Q: What does LC-ωPBE give for LiZn2AlO4 (I-42m)?
A: The calculated direct band gap is 9.757 eV.

Task: estimate the DFT (PBEsol) result for trigonal Mg2Cd2SSe3 (P3m1) (+2% biaxial strain in the (11-20) plane, other dimensions held) (remark: doubtful).
Answer: static dielectric constant ε0 9.1

Task: estimate the r²SCANh result for monoclinic Al4N3P (Pm).
Answer: calculated direct band gap 1.619 eV

Q: What does DFT (PBEsol) give for Ca4SnPbTe6 (C2/m)?
A: The bulk elastic modulus is 42 GPa.

Task: estimate the DFT (PBEsol) result for tetragonal AgMg2AlS4 (I-42m) (remark: doubtful).
Answer: mean κ_lat (T = 300 K) 3.632 W/mK, in-plane (⊥ c) lattice thermal conductivity at 300 K 3.590 W/mK and average κL at 300 K (isotopically pure) 3.660 W/mK

Q: What does mBEEF give for rhombohedral Al4PAsSb2 (R3m)?
A: The E_form is -0.43 eV per atom.

Task: estimate the LAK result for cubic MgNbCuNi (F-43m).
Answer: mean atomic volume 14.9 Å^3/atom

Q: What does GFN1-xTB (tight binding) give for monoclinic In5P2As3 (C2)?
A: The bulk elastic modulus is 58 GPa.

Q: What does GLLB-SC give for rhombohedral ZnHfO3 (R3c) (-0.75% uniaxial strain along [1-100])?
A: The calculated band gap Eg is 6.10 eV.

Q: What does HSE06 hybrid DFT give for triclinic Ag2Zn2AlGaTe6 (P1)?
A: The maximum first-shell bond length around aluminum is 2.688 Å.

Q: What does r2SCAN meta-GGA give for trigonal Na2ThAs2 (P-3m1) (+1.2% biaxial strain in the (11-20) plane)?
A: The elastic strain energy is 2.163 meV/atom and the mean in-plane stress σ∥ (positive = tensile) is 1.062 GPa.

Q: What does r2SCAN meta-GGA give for orthorhombic copper germanium sulphide (Cu2GeS3) (Imm2)?
A: The mean density of states in a window of roughly ±0.2 eV centred on EF is 0.062 states/eV per atom and the relative energy E_rel (reference: Cmc21 structure) is -4.890 meV/atom.

Task: estimate the BEEF-vdW result for orthorhombic Pt3S (Cmcm).
Answer: mean atomic volume 16.9 Å^3/atom

Q: What does r2SCAN meta-GGA give for SiC (I212121) (+1% biaxial strain in the (001) plane, other dimensions held)?
A: The elastic strain energy is 2.777 meV/atom and the mean in-plane stress σ∥ (positive = tensile) is 4.061 GPa.

Q: What does MACE-MPA-0 (machine-learned potential) give for triclinic RbB3S5 (P1)?
A: The mean atomic volume is 22.6 Å^3/atom.

Q: What does SevenNet-0 (machine-learned potential) give for Ba2Cu3O5 (Cmmm)?
A: The mean atomic volume is 15.5 Å^3/atom.

Q: What does LDA+SOC give for trigonal TiSeTe (P-3m1)?
A: The mean density of states in a window of roughly ±0.2 eV centred on EF is 0.474 states/eV per atom.

Q: What does HSE06 hybrid DFT give for tetragonal tantalum trialuminide (TaAl3) (P4/mmm)?
A: The mean atomic volume is 16.6 Å^3/atom.
As measured, TaAl3 (I4/mmm) has a volume of 15.75 Å³/atom (293 K, diffraction).

Q: What does DFT (PBEsol) give for trigonal RhCu4Al3 (P3m1)?
A: The bulk elastic modulus is 139 GPa.

Q: What does DFT (PBEsol) give for orthorhombic MgCuO2 (Cmme) (+1.5% uniaxial strain along [010])?
A: The mean density of states in a window of roughly ±0.2 eV centred on EF is 0.256 states/eV per atom, the elastic strain energy is 1.378 meV/atom and the σ_uniaxial (tensile > 0) is 3.043 GPa.

Q: What does vdW-DF3-opt1 give for rhombohedral Hf2GaO (R3m)?
A: The calculated band gap Eg is 0.00 eV.

Task: estimate the PET-OMat-S (machine-learned potential) result for triclinic Sc3In3SnGe2Al3 (P-1).
Answer: bulk elastic modulus 71 GPa

Q: What does r2SCAN meta-GGA give for yavapaiite-type SrGeP2O8 (C2/m) (+0.5% uniaxial strain along [010])?
A: The elastic strain energy is 0.224 meV/atom and the σ_uniaxial (tensile > 0) is 1.175 GPa.

Task: estimate the LAK result for ZnHgS2 (P-4m2) (remark: doubtful: it includes the strain energy of another functional's geometry).
Answer: ΔE_mix vs. F-43m ZnS and F-43m HgS 21.57 meV/atom